DFT results

| Formula | Space group | Case | Functional | Average volume per atom [Å³/atom] | experimental value |
|---|---|---|---|---|---|
| monoclinic Ga2InAs2Sb | Cm | - | PET-OMat-S (machine-learned potential) | 27.7 | - |
| orthorhombic CsO | Immm | at a pressure of 4 GPa | PET-MAD-S 1.6 (machine-learned potential) | 23.4 | CsO (Immm) at ambient pressure: volume 26.11 Å³/atom (diffraction) |
| orthorhombic Hf2NTe | Pmm2 | - | DFT-PBE | 18.0 | - |
| monoclinic BaPTe3 | P21/c | - | MACE-MPA-0 (machine-learned potential) | 36.2 | - |